Calculated properties

- NbMoWReSe8 (space group Pmm2), +1.5% (010) biaxial strain: r²SCAN+D3(BJ) first-shell Se bond distance (max.) 2.586 Å, lattice strain perpendicular to the (010) planes -0.352 %
- Cu2CdGeSe4 (space group Aem2): DFT (PBEsol) theoretical E_gap 0.0 eV [experimental value: Cu2CdGeSe4 (I-42m): band gap = 1.29 eV (300 K)]
- BaMgTe2 (space group P4/mmm): PET-OMAD-S (machine-learned potential) formation energy -1.1 eV per atom
- CoGe2 (space group Cmce): optB88-vdW DOS within ~0.4 eV of EF 0.457 states/eV per atom
- TiMoCN (space group R3m): r2SCAN meta-GGA formation energy -0.9 eV per atom
- BaAg2AlSe4 (space group I-42m): DFT (PBEsol) formation energy -0.8 eV per atom
- EuNiSn3 (space group I4mm): DFT (PBEsol) unit-cell edge length a 4.670 Å, unit cell dimension c 10.62 Å, crystallographic density Dx 8.125 g/cm^3, average distance from each atom to its closest neighbor 2.649 Å, distance from tin to the closest atom in its first coordination shell 2.432 Å, first-shell Sn bond distance (max.) 2.509 Å
- MgCoCuZn (space group Pmmm): DFT-LDA DOS within ~0.2 eV of EF 0.523 states/eV per atom, mean carrier speed at the Fermi energy 3.512 10⁵ m/s
- SrBrCl (space group Cmmm): rev-vdW-DF2 conduction-band effective mass 0.39 mₑ
- Cu4Ge2SeSTe4 (space group Cm): HSE06 hybrid DFT theoretical E_gap 0.0 eV
- USn (space group R-3m): MACE-MPA-0 (machine-learned potential) (remark: without LO-TO splitting) maximum zone-center phonon frequency (no LO-TO splitting) 141 1/cm
- Cs2KYBr6 (space group Fm-3m), +3.6% (001) biaxial strain: HSE06 hybrid DFT (remark: doubtful) hole effective mass (harmonic mean over directions) 2.080 mₑ
- Ag2NiAu (space group P4/mmm), pressure: 3 GPa: PET-OMAD-S (machine-learned potential) mean atomic volume 15 Å³/atom
- Zr3TiC2Sn2 (space group P3m1): HSE06 hybrid DFT DOS within ~0.2 eV of EF 0.323 states/eV per atom
- Ba2SrAl2SnO9 (space group P-3m1), +2.25% (0001) biaxial strain: r2SCAN meta-GGA unit-cell edge length a 5.724 Å, unit cell dimension c 6.753 Å, crystallographic density Dx 5.885 g/cm^3, average distance from each atom to its closest neighbor 2.122 Å, distance from oxygen to the closest atom in its first coordination shell 1.945 Å, first-shell O bond distance (max.) 2.083 Å
- MgAg2SiS2TeSe (space group Cc): r2SCAN meta-GGA crystallographic density Dx 4.261 g/cm^3, average distance from each atom to its closest neighbor 2.301 Å, unit-cell edge length a 10.70 Å, lattice parameter b 8.523 Å, unit cell dimension c 9.218 Å, conventional unit cell angle β 92.37 °
- FeCo4Ni2 (space group R3m), -1% (0001) biaxial strain: DFT (PBEsol) mean atomic volume 10 Å³/atom
- NbMo5 (space group Cmmm): r2SCAN meta-GGA incompressibility 255 GPa
- CoRhAl5 (space group R3m): PET-OMat-S (machine-learned potential) mean atomic volume 15 Å³/atom
- FePt (space group Pmma): DFT (PBEsol) theoretical E_gap 0.0 eV [experimental value: FePt (P4/mmm): band gap = 0 eV (metallic, no gap)]
- Pt5Ni3 (space group Cmmm), ferromagnetic: DFT (PBEsol) net spin moment 0.4 μB per atom
- CoAg4Al3 (space group R3m), ferromagnetic: DFT (PBEsol) mean atomic volume 15 Å³/atom
- Ag2SiS3 (space group P21/c): GW (G0W0 from r²SCAN) theoretical E_gap 2.5 eV
- CaLiAs (space group P-6m2): DFT (PBEsol) (remark: doubtful: the gap is so narrow that the bands may be inverted) hole effective mass (harmonic mean over directions) 0.715 mₑ